Calculated properties

## EuAu₂Al₁₀ in Cmcm, #63
PBE+U results
maximum local spin moment: 6.710 μ_B

## BaCrO2 in P4/mmm, -1% biaxial strain in the (001) plane
PBE+U results
maximum local spin moment: 3.432 μ_B

## cubic LaFeO3 in Pm-3m, at 2 GPa
DFT-HSE06 results
maximum local spin moment: 4.258 μ_B
expt.: LaFeO3 (orthorhombic perovskite, Pnma) at ambient pressure: ordered moment = 4.6 μB (for Fe)

## Co₂HfGe₂ in Pbcm, #57
DFT-PBE results
maximum local spin moment: 0.000 μ_B